cesium sodium nickel fluoride (Cs₃Na₂Ni₂F₁₂) [Cm] by r2SCAN+U (remark: the magnetic order is undecided) -> largest atomic moment 0.92 μB, magnetisation 0.04 T, lead of parallel spins over the best other order 0.0 meV per magnetic atom
cesium magnesium iron sulfide (CsMgFeS₃) [Ama2] by r2SCAN+rVV10 -> magnetic moment 0.00 μB/atom
sodium calcium lanthanum oxide (Na₄Ca₄La₂O₉) [Cmmm] by r²SCAN -> formation energy -2.77 eV/atom
sodium copper oxide (Na₃CuO₂) [Ibam], non-spin-polarized by GGA-PBE -> formation energy -1.10 eV/atom
bismuth cobalt iron oxide (Bi₂CoFeO₆) [P1] by r2SCAN+U -> largest atomic moment 3.88 μB, magnetisation 0.19 T, lead of parallel spins over the best other order -164 meV per magnetic atom
lutetium sulfide (Lu₃S₄) [Cmmm] by r²SCAN -> magnetic moment 0.00 μB/atom
rhodium(III) sulfide [Pbcn] by r²SCAN -> density 6.37 g/cm³, energy above competing phases -22 meV/atom, cohesive energy 4.57 eV/atom [expt.: density 6.4 g/cm³ (orthorhombic), cohesive energy 4.61 eV per atom]
Ta₂O₃I₄ [I4₁] by r²SCAN -> density 5.43 g/cm³, energy above competing phases 42 meV/atom, cohesive energy 4.98 eV/atom
Mg₃Sc₂Si₃O₁₂ [I-42d] by r²SCAN -> volume 10.5 Å³/atom
PaOF₃ [C2/c] by r²SCAN -> magnetic moment 0.00 μB/atom
K3Sb3O8 [P-3m1] by r²SCAN -> density 4.20 g/cm³, energy above competing phases 230 meV/atom, cohesive energy 3.87 eV/atom
lanthanum iridium silicide (LaIrSi) [P2₁3] by r²SCAN -> lowest plasma frequency of any direction 2.52 eV, highest plasma frequency of any direction 2.52 eV, root-mean-square Fermi velocity 4.23 10⁵ m/s, resistivity times mean free path 33.8 10⁻¹⁶ Ω m², resistivity times mean free path, along the best axis 33.8 10⁻¹⁶ Ω m², resistivity times mean free path, along the worst axis 33.8 10⁻¹⁶ Ω m²
GeSb3AsTe4 [P3m1] by r2SCAN+rVV10 -> magnetic moment 0.00 μB/atom
Ta2WReB6 [Amm2] by GGA-PBE -> theoretical band gap 0.00 eV
CuNi3O4 [Cmmm] by r²SCAN -> shear modulus 85 GPa, Young's modulus 223 GPa
yttrium zinc nitride (YZn₃N₃) [R3m] by HSE -> formation energy -0.51 eV/atom
cerium iron phosphide (CeFe₅P₃) [Cmcm] by GGA-PBE -> magnetic moment 0.00 μB/atom
OsSi₂AsP₃ [Cmc2₁] by r²SCAN -> formation energy -0.32 eV/atom
barium iron oxide (Ba₂FeO₃) [Immm] by HSE -> formation energy -2.31 eV/atom
LiVF3 [R3c] by r2SCAN+U -> theoretical band gap 2.70 eV
KCuF6 [R-3] by r²SCAN -> density 3.36 g/cm³, cohesive energy 2.88 eV/atom
barium zinc oxide (Ba₃ZnO₄) [R-3c] by r²SCAN -> formation energy -2.50 eV/atom
Ce3Co8P6 [Cmmm] by r²SCAN -> density 7.49 g/cm³, energy above competing phases 49 meV/atom, cohesive energy 4.98 eV/atom, states at Fermi level 0.61 per eV per atom
Li₅V₂Si₂O₁₀ [Pmm2] by r2SCAN+U -> volume 10.0 Å³/atom
Ba(AsF6)2 [P-4m2] by r2SCAN+rVV10 -> density 3.61 g/cm³, energy above competing phases 23 meV/atom, cohesive energy 4.02 eV/atom
Fe2S3 [R-3c] by r²SCAN -> magnetic moment 0.00 μB/atom
LiTi₃As₂Te₂ [R-3m] by r2SCAN+rVV10 -> formation energy -0.99 eV/atom
potassium carbide [I4₁/acd] by r²SCAN -> electronic permittivity by r2SCAN 2.36
lead hafnate [C2/m] by r²SCAN -> magnetic moment 0.00 μB/atom
silver(II) fluoride [Pna2₁] by a study of an altermagnet's splitting in HSE06 (with r2SCAN's k-mesh correction) -> mean altermagnetic splitting in HSE06 0.017 eV
SrCaSi₂N₄ [P2₁] by r²SCAN -> magnetic moment 0.00 μB/atom
klebelsbergite (Sb₄O₄(SO₄)(OH)₂) by r2SCAN+rVV10 -> volume 14.1 Å³/atom [expt.: volume 14.23 Å³/atom (diffraction)]